Within HISS, MgMn2Cl6 (C2/m) (remark: not the ground state; doubtful) is found to have a CBM effective mass of 1.13 m_e. AgAl7 (R-3m) was studied in EAM (force field), where its V/N equals 17 Å3/atom. Within MS0, the (010) surface plane of AgTlS (Pnma) (8.7 Å thick film) is found to have an ionization energy of 5.2 eV. Cd2Hg2STe3 (R3m) was studied in r2SCAN, where its unit-cell edge length a equals 4.538 Å and its c-axis lattice parameter equals 44.27 Å. Within LDA, the (11-20) surface plane of Ge2Te3 (R-3m) (10.1 Å thick film) is found to have a vacuum work function of 5.1 eV. wolframite NiWO4 was studied in HISS (remark: not the ground state), where its computed width of the largest electronic gap close to E_F equals 4.513 eV, its computed energy gap between occupied and unoccupied states equals 4.513 eV and its largest atomic spin magnetic moment equals 1.782 Bohr magnetons. When it is measured, the band gap is 2.97 eV (wolframite) and the ordered moment is 2.25 μB (single crystal, for Ni, single-crystal neutron diffraction). InGa2P2Sb (Cm) was studied in r2SCAN, where its theoretical density equals 4.928 g/cm3, its mean nearest-neighbour distance equals 2.450 Å, its unit-cell edge length a equals 15.40 Å, its b equals 4.085 Å, its c-axis lattice parameter equals 9.752 Å and its lattice parameter β (conventional cell) equals 105.7 deg. Within PBEsol, RbTiSe2 (C2/c) (remark: doubtful: the gap is so narrow that the bands may be inverted) is found to have a CBM effective mass of 1.77 m_e. A neutral S-on-Se antisite (site 8 of 9) in Ti2Sn3SSe9 (P1) (30-atom cell, μ_i = μ_i(pure element)) was studied in PET-MAD-S 1.6 (machine-learned potential) (remark: doubtful: it includes the strain energy of another functional's geometry), where its formation enthalpy equals -0.2 eV. Within PBEsol, FeCoSi (P-62m) is found to have an E_f of -0.4 eV per atom. Within r2SCAN, the (001) surface plane of MgY2S3 (I4/mmm) (8.2 Å thick film) is found to have a vacuum work function of 2.0 eV. Within PBEsol, the (110) surface plane of AcSCl (F-43m) (12.3 Å thick film) is found to have an EA of 1.8 eV.